DFT results

According to LDA, the (0001) surface plane of Pd3AuSb8 (R-3, #148) (film 7.5 angstroms in thickness) has an electronic DOS in a window of about ±0.2 eV centered on the Fermi energy of 0.621 states/eV per atom.
At the HISS level, the (010) surface plane of Y4AlCl5 (C2/m, #12) (film 3.7 angstroms in thickness) shows a calculated band gap E_g of 0.58 eV.
At the r2SCAN level, the (110) surface plane of SnTe3 (P4/mmm, #123) (film 9.4 angstroms in thickness) shows a surface energy σ of 0.17 J/m2.
According to LDA, Al2Ge2O7 (C2/c, #15) has a cell volume per atom of 11.1 A^3/atom. In experiments on it, the volume is 11.39 Å³/atom (diffraction).